Calculations on BaZnAsH (#129) with DFT-HSE06 yield a theoretical band gap of 0.9 eV.
With PBE, averaged at 300 K, we obtain for InS (#58) a mean hole mass of 0.75 mₑ.
With DFT-r2SCAN, we obtain for L11 PdAg a formation energy of -0.1 eV/atom.
Calculations on BiAlO3 (#99) with r2SCAN, at 0 K, by one route yield a spontaneous polarisation of 138.3 μC/cm².
Calculations on ThSn (Fm-3m) with DFT-PBEsol yield a logarithmic mean energy of the phonons that couple of 10.4 meV and a product of λ and the phonons' mean square energy of 17 meV².
Calculations on NbSe3 (#11) with optB86b-vdW yield a magnetic moment of 0.0 μB/atom.
Calculations on Zr4P3Te2 (#164) with r2SCAN+rVV10 yield a magnetic moment of 0.0 μB/atom.
Calculations on AgZn2GaTe4 (#121) with r2SCAN+rVV10 yield a magnetic moment of 0.0 μB/atom.
Calculations on Ba3TaCuAs4 (P21/m) (temperature: 300) with self-consistent phonons (a learned potential corrected by r2SCAN, on DFT's structure as the potential relaxed it when warm) yield a lowest static frequency in the superlattice at 300 K by SCPH in a potential corrected to r2SCAN of 22 cm⁻¹, a static frequency of the softest mode that doubles the cell at 300 K by SCPH in a potential corrected to r2SCAN of 22 cm⁻¹, a static frequency of the lowest optical mode at Γ at 300 K by SCPH in a potential corrected to r2SCAN of 36 cm⁻¹, an anharmonicity σ at 300 K by SCPH in a potential corrected to r2SCAN of 0.21, a volume at 300 K by SCPH in a potential corrected to r2SCAN of 31.19 Å³ per atom and a vibrational free energy at 300 K by SCPH in a potential corrected to r2SCAN of -53.2 meV per atom.
With r2SCAN+rVV10, we obtain for LuCo3B2 (#191) a volume of 10 Å³/atom. Experimentally, it has a volume of 10.77 Å³/atom (diffraction).
With r2SCAN+rVV10, we obtain for Tl2Ge2Te3 (#5) a volume of 32 Å³/atom.
With PBEsol, for the best-conducting or the mean polarisation, we obtain for BaNb2O5 (#141) (wavelength: 633, thickness: 10) an energy of the lowest plasmon for the best-conducting or the mean polarisation of 2.13 eV.
Calculations on BaAl2Te4 (#125) with r2SCAN+rVV10 yield a density of 4.75 g/cm³, an energy above competing phases of -69 meV/atom and a cohesive energy of 3.88 eV/atom.
Calculations on CdZnSi2As4 (#17) with DFT-HSE06 yield a theoretical least direct gap of 1.65 eV, a density of 4.85 g/cm³ and an energy above competing phases of 5 meV/atom.
Calculations on H5IO3 (P21) with r2SCAN+D4 yield a field gradient Vzz at I of 194.27 10²¹ V/m², an asymmetry η of the gradient at I of 0.01 and a frequency of ¹²⁷I's highest NQR line of 969.5 MHz.
With r2SCAN+rVV10, we obtain for Lu6PtCl10 (#2) a magnetic moment of 0.0 μB/atom.
With DFT-HSE06, we obtain for Ga2Si3O7 (#36) a theoretical least direct gap of 1.47 eV.
Calculations on RbB5C (#6) (gap: G0W0, wavelength: 1550, thickness: 500) with an independent-particle absorption spectrum (r2SCAN, shifted to G0W0's gap) yield a theoretical height of the onset of absorption above the band gap of 1.08 eV, a refractive index at 1550 nm of 2.42 and a birefringence at 1550 nm of 0.023.
With r2SCAN, for the best-conducting or the mean polarisation, we obtain for Ca2ZnGe3 (#194) an energy of the lowest plasmon for the best-conducting or the mean polarisation of 14.19 eV.
Calculations on B2 NiGa (#221) with PBEsol, quasi-harmonic to first order yield a mean linear thermal expansion at 300 K by PBEsol of 17.5 10⁻⁶/K, a mean linear thermal expansion from 300 to 1000 K by PBEsol of 18.2 10⁻⁶/K, a mean Grüneisen parameter at 300 K by PBEsol of 2.69 and a thermal pressure coefficient at 300 K by PBEsol of 8.99 MPa/K. In the lab, it shows a linear thermal expansion coefficient of 15.7 10⁻⁶/K (293 K, provisional recommended values).
Calculations on LiSi5S (#164) with derived from a calculation of masses (PBEsol's bands fitted to HSE06's, without spin-orbit coupling) yield a limited density-of-states mass of the electrons in HSE06 of 1.67 mₑ.
With DFT-r2SCAN, we obtain for BeB2 (Cmcm) a formation energy of -0.1 eV/atom. As measured, BeB2 (phase not stated) has a formation enthalpy of -15.5 kcal/mol (298 K).
With r2SCAN+rVV10, we obtain for CsPbClF2 (#8) a volume of 27 Å³/atom.
Calculations on LuRh3B2 (#191) with r2SCAN+rVV10 yield a highest plasma frequency of any direction of 7.50 eV and a difference between the highest and the lowest plasma frequency of 4.64 eV.
With DFT-r2SCAN, we obtain for Na2Cu2ZnTe3 (#186) a volume of 25 Å³/atom.
With r2SCAN+rVV10, we obtain for Bi2TeO4Br2 (#139) a magnetic moment of 0.0 μB/atom.
With DFT-r2SCAN, we obtain for ScAlO3 (#12) a magnetic moment of 0.0 μB/atom.
With a learned potential, harmonic, on a structure that the potential relaxed and DFT didn't, we obtain for NbP5O15 (#1) a lowest optical phonon at Γ (negative if imaginary) by a learned potential of 68 cm⁻¹, a highest phonon at Γ without the LO shift by a learned potential of 1382 cm⁻¹, a lowest phonon among the waves that double the cell (negative if imaginary) by a learned potential of 26 cm⁻¹, a most imaginary phonon (negative, or 0 if there is none) by a learned potential of 0 cm⁻¹, a top of the phonon spectrum by a learned potential of 1412 cm⁻¹ and a mean phonon frequency by a learned potential of 553 cm⁻¹.
Calculations on GeS2 (#62) with DFT-r2SCAN yield a formation energy of -0.4 eV/atom. Experiment gives GeS2 (phase not stated) a formation enthalpy of -125.4 kJ/mol (298 K).
Calculations on Sr3As10P4 (#14) with r2SCAN+rVV10 yield a density of 4.37 g/cm³, an energy above competing phases of 47 meV/atom and a cohesive energy of 3.47 eV/atom.
With DFT-r2SCAN, we obtain for CsNbMoO6 (#9) a magnetic moment of 0.0 μB/atom.
Calculations on LiZr2PTe2 (#166) with PBEsol with the coupling to phonons yield a Sommerfeld coefficient γ of 4.82 mJ/(mol K²).